First-principles data

r2SCAN+rVV10 gives ZrCuKSe₃ (Cmcm) a volume per atom of 23.7 A^3/atom.

PBE gives IrPt8B (P-31m) a volume per atom of 14.9 A^3/atom.

PBE+U gives CoLiF₄ (Pnc2) a max. atomic moment of 3.00 μB, a magnetization of 0.00 T and an energy of the lowest non-ferromagnetic order relative to the ferromagnetic state of -57 meV per magnetic atom. In experiments on CoLiF4 (P21/c), the ordered moment is 3.62 μB (for Co, at 2 K, by neutron diffraction, on a powder).

PBE predicts that Mg₂Er₃ (I4/mmm) (no spin) has a volume per atom of 27.6 A^3/atom.

LDA gives CaB₂C₆ (Fmm2) a volume per atom of 11.0 A^3/atom.

r2SCAN gives TmRb₃F₆ (Fm3̄m) (remark: 4f moments left out) a net magnetic moment μ of 0.00 Bohr magnetons per atom.

r2SCAN gives Ga₄CaNaAs₄ (P3̄m1) a formation energy per atom of -0.60 eV atom⁻¹.

the RPA on formation and cohesion (on PBEsol's orbitals) gives SnTeS4 (P-3m1) a RPA cohesive energy of 2.85 eV atom⁻¹.

PBEsol gives Ga₆Np (P4/nbm) an energy to promote an f electron to empty band states (Hubbard-I limit) of 1.2 eV.

r2SCAN+rVV10 gives SrBaCs₂I₆ (P2₁/m) a formation energy per atom of -1.93 eV atom⁻¹.

r2SCAN predicts that AlB2-type tantalum diboride (P6/mmm) has a calculated density of 12.30 g cm⁻³, an E_coh per atom of 7.46 eV atom⁻¹ and a density of states at the Fermi energy of 0.31 per eV per atom. In experiments on it, the density is 12.54 g/cm³ (hexagonal, theoretical density from lattice) and the cohesive energy is 7.269 eV per atom (derived from formation enthalpy at 298 K).

r2SCAN+U predicts that Cr₃In₄MnO₁₄ (R3̄) has a formation energy per atom of -1.92 eV atom⁻¹.